SevenNet-l3i5 (machine-learned potential) predicts that AlYCO (#166) has a volume of 13.5 Å³ per atom.
GGA-PBEsol gives Cu2Ir4TiZr (#123) (at 6 GPa) a volume of 13.8 Å³ per atom.
r²SCAN gives La6SbBi5 (C2/m) (+0.75% uniaxial strain along [100]) a volume of 36.7 Å³ per atom.
r2SCAN+D3(BJ) gives SnLa2Br2 (#166) (-1% (0001) biaxial strain) a volume of 35.5 Å³ per atom.
r²SCAN predicts that Ru3ZrN4 (#65) (at 3 GPa) has a volume of 10.2 Å³ per atom.
r2SCAN+D3(BJ) gives TiP2O6F2 (P-3) (at 1 GPa) a volume of 12.4 Å³ per atom.
MACE-MPA-0 (machine-learned potential) gives In2Pd4GdMg (#166) a volume of 18.6 Å³ per atom.
As measured, CoPt (P4/mmm) has a volume of 13.34 Å³/atom (diffraction). HSE gives CoPt (Pnma) a volume of 14.2 Å³ per atom.
In experiments on unstrained NaSbO3 (R-3), the volume is 12.92 Å³/atom (diffraction). GGA-PBEsol predicts that sodium metaantimonate (NaSbO3) (#63) (uniaxial [010] strain of +2%) has a volume of 11.7 Å³ per atom.
r²SCAN gives Ba2PbUO6 (Fm-3m) a volume of 18.0 Å³ per atom.
Experiment gives HgPd (P4/mmm) a volume of 16.95 Å³/atom (diffraction). GGA-PBEsol gives potarite (HgPd) a volume of 17.1 Å³ per atom.
In experiments on YRu3B2 (P6/mmm), the volume is 13.13 Å³/atom (diffraction). GGA-PBEsol gives YRu3B2 (P6/mmm) a volume of 12.9 Å³ per atom.